Simulation summary

Compound; Space group; Case; Method; Remark; Result; experiment
tausonite (TiSrO3); -; -; PBE; -; ΔH_f -3.1 eV atom⁻¹; formation enthalpy = -1671 kJ/mol (298 K, Kubaschewski's thermochemical tables)
tetragonal NbZrC2; No. 123; -; PET-OMAD-S (machine-learned potential); -; volume 12 Å3/atom; -
rhombohedral FeNi; No. 166; -; PBE; -; magnetic moment 1.5 μB/atom; Fe0.5Ni0.5 (alloy, Fm-3m): saturation moment per atom = 1.65 μB (magnetisation)
trigonal PtSn2S5Se; No. 156; -; HSE06@PBE; -; calculated E_g 1.1 eV; -
CaF2-type CoSi2; -; under uniaxial strain of +3% in the [111] direction, other dimensions fixed; LDA; -; "electronic DOS in a window of about ±0.2 eV centered on the Fermi energy 0.350 states/eV per atom; Fermi-surface average of v_F 7.310 10⁵ m/s; strain energy per atom 10.48 meV per atom; uniaxial tensile stress (negative in compression) 8.890 GPa"; -
monoclinic SnP2; No. 11; -; LDA; without LO-TO splitting; highest phonon wavenumber at q = 0 (without LO–TO splitting) 458 cm⁻¹; -
PbSn2C3; P3m1; -; PBE; without LO-TO splitting; highest phonon wavenumber at q = 0 (without LO–TO splitting) 601 cm⁻¹; -
orthorhombic PbGe9; No. 44; -; PBEsol; -; calculated E_g 0.0 eV; -
rhombohedral ZnCuO2; No. 160; -; PBE; -; ΔH_f -0.9 eV atom⁻¹; -
chalcopyrite AgGaSe2; I-42d; -; r2SCAN; -; volume 25 Å3/atom; volume = 24.26 Å³/atom (diffraction)
cubic perovskite SnPbO3; No. 221; uniaxial [001] strain of +1%; rSCAN; -; calculated E_g 2.1 eV; unstrained SnPbO3 (Fd-3m): band gap = 2.8 eV (powder, UV-vis diffuse reflectance)
trigonal NiCrSe2; No. 164; -; HSE06; -; calculated E_g 0.0 eV; -
orthorhombic CrZrGe2; No. 71; -; PBE; -; volume 16 Å3/atom; -
orthorhombic PbSn2In3Li2; No. 47; -; PET-MAD-S 1.6 (machine-learned potential); -; volume 24 Å3/atom; -
CdHg4S4Te; R3m; -; Stillinger-Weber (force field); -; volume 27 Å3/atom; -
orthorhombic ZnCs2S2; No. 72; +1.5% isotropic strain within the (001) plane; SevenNet-l3i5 (machine-learned potential); -; volume 34 Å3/atom; -
monoclinic Ga4In2P5As; No. 8; -; HSE06@PBE; -; calculated direct band gap 1.320 eV; -
hexagonal GaAs; No. 194; -; PBE; doubtful: it includes the strain energy of another functional's geometry; E − E_ZB 355.6 meV per atom; -
cubic ReO3; -; -; PW91; doubtful; electronic DOS in a window of about ±0.2 eV centered on the Fermi energy 0.222 states/eV per atom; -
tetragonal ordered Zr0.5Ti0.5N; No. 123; -; PBE; -; volume 11 Å3/atom; -
rhombohedral Al2Li3; No. 166; -; RPBE; -; electronic DOS in a window of about ±0.2 eV centered on the Fermi energy 0.200 states/eV per atom; -
tetragonal ordered Ga0.25Al0.75N; No. 115; under 10 GPa; PBEsol; -; calculated E_g 3.1 eV; Ga0.25Al0.75N (alloy, wurtzite, P63mc): band gap = 5.25 eV (film, 300 K, deep-UV photoluminescence)
RbGaCuAs2; P-4m2; at 4 GPa; LDA; -; volume 23 Å3/atom; -
Cs2Bi2Fe2O7; P-3m1; -; r2SCAN; -; magnetic moment 0.0 μB/atom; -